Calculated properties

Task: estimate the HSE result for B3As2Sb (space group #119).
Answer: calculated band gap 1.49 eV

Task: estimate the HSE result for tetragonal PbTiO3 (space group P4mm) (+3% biaxial strain in the (110) plane).
Answer: calculated band gap 3.20 eV

Task: estimate the HISS result for Na2NiO2 (space group R-3m) (on the lattice of Ag2NiO2) (remark: doubtful: it relaxed to a cell whose proportions differ from the given one's by over 8%).
Answer: calculated band gap 0.00 eV

Task: estimate the LC-ωPBE result for cubic Hf3N4 (space group I-43d) (+3% uniaxial strain along [110]).
Answer: calculated band gap 6.77 eV
As measured, unstrained Hf3N4 (cubic (c-Hf3N4), I-43d) has a band gap of 1.8 eV.

Task: estimate the GGA-PBEsol result for Mg3Hf2ZrNi6 (space group #71).
Answer: calculated band gap 0.00 eV

Task: estimate the HSE result for Mg3WAs3 (space group Cmcm).
Answer: calculated band gap 0.00 eV

Q: What does HSE12 give for SrOs2O6 (space group #162)?
A: The calculated band gap is 0.32 eV.

Task: estimate the BEEF-vdW result for Ti3Pt4 (space group I4/mmm).
Answer: calculated band gap 0.00 eV

Task: estimate the HISS+SOC result for Ba2ReH7 (space group Cm) (+0.8% biaxial strain in the (001) plane).
Answer: calculated band gap 2.65 eV

Task: estimate the r²SCAN result for wolframite-type gallium tantalate (space group #13).
Answer: calculated band gap 4.09 eV
In experiments on it, the band gap is 4.61 eV (powder, diffuse reflectance).

Q: What does HSE12 give for CdTlCl (space group #129)?
A: The calculated band gap is 0.00 eV.

Q: What does HSE give for FePtCu2 (space group P4mm) (on the lattice of FeNiCu2)?
A: The calculated band gap is 0.00 eV.